Computed values

Mg3Cd3In in R3 by DFT (r2SCAN) -> formation energy from the elements -0.06 eV per atom
La5Ge3N in P4/ncc by DFT (PBEsol) -> formation energy from the elements -0.95 eV per atom
orthorhombic Y3Ge5 by DFT (r2SCAN) -> formation energy from the elements -0.77 eV per atom
MnGe5Te6Se in R3m by DFT (r2SCAN) -> formation energy from the elements -0.15 eV per atom
Li2MgCrRe2B6P12 in Cmc2_1 by hybrid DFT (HSE06) -> formation energy from the elements -0.46 eV per atom
CuGa(CN)4 in P-43m by r2SCAN+D4 -> formation energy from the elements 0.25 eV per atom
TiCrTc2 in Fm-3m by DFT (PBEsol) -> formation energy from the elements -0.25 eV per atom
K2In2BiSb in C2/m by r2SCAN+rVV10 -> formation energy from the elements -0.46 eV per atom
Cu6AlSi in P-6m2 by DFT (r2SCAN) -> formation energy from the elements -0.12 eV per atom
AlS in P2/m by DFT (r2SCAN) -> formation energy from the elements -0.99 eV per atom
2H-WS2 by r2SCAN+D4 -> formation energy from the elements -0.92 eV per atom; vs experimental value: formation enthalpy -259.4 kJ/mol (C7, 298.15 K)
PON in R32 by DFT (r2SCAN) -> formation energy from the elements -1.23 eV per atom; vs experimental value: PON (alloy, I-42d): formation enthalpy -371.7 kJ/mol (298 K, high-temperature solution calorimetry in sodium molybdate melt)
SiP in C2/m by DFT (r2SCAN) -> formation energy from the elements -0.13 eV per atom; vs experimental value: SiP (Cmc21): formation enthalpy -0.321 eV/atom (298 K)
Ti2O3 in Cc by r2SCAN+U -> formation energy from the elements -3.14 eV per atom; vs experimental value: Ti2O3 (R-3c): formation enthalpy -1537 kJ/mol (298 K)
FePdO2 in R-3m by r2SCAN+U -> formation energy from the elements -1.17 eV per atom
Lu3VO7 in C2/m by DFT (r2SCAN) -> formation energy from the elements -3.48 eV per atom